First-principles data

Within PET-OMat-S (machine-learned potential), Sn3Si6C (Imm2) (+3% biaxial strain in the (001) plane) is found to have a strain energy E_s of 14.43 meV atom⁻¹ and an average in-plane normal stress (+ tensile, − compressive) of 3.372 GPa. Within HSE06 hybrid DFT, Ca4Bi6O13 (Amm2, no. 38) (under an applied pressure of 15 GPa) (remark: without LO-TO splitting) is found to have a highest Γ-point phonon frequency of 758 cm^-1. NaBeBi (P6_3/mmc, no. 194) was studied in BEEF-vdW, where its bulk modulus equals 29 GPa. Within HSE06 hybrid DFT, MgCd5Te6 (C222, no. 21) is found to have a longest Cd–X distance (X = first-shell neighbor) of 2.843 Å. Within r2SCAN+D3(BJ), N (elemental nitrogen) (Cmcm, no. 63) (under uniaxial strain of +3% in the [010] direction, other dimensions fixed) is found to have a theoretical E_gap of 7.64 eV. In the lab, N2 (Pa-3) shows an optical gap of 8.5 eV (film, 6 K, VUV absorption). In2TaAsO8 (Cmmm) was studied in HISS, where its m_e* equals 0.62 m_e. TaNi6In (P4/mmm, no. 123) was studied in MS0 (remark: doubtful: it includes the strain energy of another functional's geometry), where its ΔE_f equals -0.22 eV atom⁻¹. Within optB88-vdW, Ag2CdO4 (I41/a) is found to have a theoretical E_gap of 0.89 eV. Within DFT (PBEsol), ordered Ca0.25Sr0.75S (P4/mmm, no. 123) is found to have a C13 of 19.45 GPa, a C33 of 126.3 GPa, a C44 of 27.49 GPa, a Poisson's ratio (Voigt–Reuss–Hill average) of 0.232, a polycrystalline longitudinal elastic wave velocity v_l of 5.421 km s⁻¹ and a shear sound speed (polycrystalline) of 3.204 km s⁻¹. MgGa2GeN4 (I-42m, no. 121) (in the unit cell of MgAl2GeN4) was studied in DD-RSH-CAM, where its theoretical minimum vertical band gap equals 4.337 eV. Within r2SCAN meta-GGA, Ta2WAl (P4/mmm, no. 123) is found to have a basal-plane ρ_e-ph at room temperature of 20.54 μΩ-cm, a phonon-limited resistivity along the c axis at room temperature of 37.01 μΩ-cm, a λ_ep of 0.264 and a mean free path l_e of conduction electrons at room temperature of 8.224 nm. Within optPBE-vdW, ordered Hg0.75Zn0.25Se0.25S0.5Te0.25 (Cm, no. 8) is found to have a V/N of 28.8 Å3/atom. HfIn3N4 (Pm-3m, no. 221) (biaxially strained by +0.8% in the (110) plane) was studied in GFN1-xTB (tight binding), where its strain energy E_s equals 1.370 meV atom⁻¹ and its average in-plane normal stress (+ tensile, − compressive) equals 1.797 GPa. Within DFT (PBEsol), Ba3InO (Pm-3m) is found to have a V/N of 31.8 Å3/atom. ordered ZrNbSi0.25Ge0.75 (I4mm, no. 107) was studied in PET-MAD-S 1.6 (machine-learned potential), where its minimum optical phonon frequency ω_min at the Γ point (imaginary modes negative) equals 32.08 cm^-1. CdHg6Se5Te2 (R3m, no. 160) was studied in SevenNet-l3i5 (machine-learned potential), where its C44 equals 10.55 GPa, its Poisson's ratio (Voigt–Reuss–Hill average) equals 0.358, its polycrystalline longitudinal elastic wave velocity v_l equals 2.780 km s⁻¹, its shear sound speed (polycrystalline) equals 1.307 km s⁻¹ and its θ_D from the mean sound velocity equals 137.3 K. ZnSeO4 (zinc selenate) (I4_1/a, no. 88) (in the unit cell of ZnMoO4) was studied in r2SCAN+rVV10, where its avg. NN distance r_NN equals 1.751 Å and its mean Se-site bond distance (CN = 4) equals 1.669 Å. Nb5Hf (C2/m, no. 12) (uniaxially strained by -1% along [100]) was studied in r2SCAN meta-GGA, where its V/N equals 18.6 Å3/atom. LaRuGe2 (R-3m, no. 166) was studied in DFT (PBEsol), where its ΔE_f equals -0.64 eV atom⁻¹. Within r2SCAN meta-GGA, GeS2 (P3121) is found to have a minimum optical phonon frequency ω_min at the Γ point (imaginary modes negative) of 57.09 cm^-1. Within HSE12, NiSbAs (Pmn2_1, no. 31) is found to have a theoretical E_gap of 0.00 eV. ordered Sc0.5Al0.5N (R-3m, no. 166) (under an applied pressure of 16 GPa) was studied in TASK, where its theoretical minimum vertical band gap equals 3.406 eV. Within DFT-LDA, VSnS2Se2 (P-3m1, no. 164) (remark: doubtful: it includes the strain energy of another functional's geometry) is found to have a ΔE_f of -0.52 eV atom⁻¹. Hg3S2Se (C2/c) was studied in rev-vdW-DF2, where its V/N equals 25.7 Å3/atom.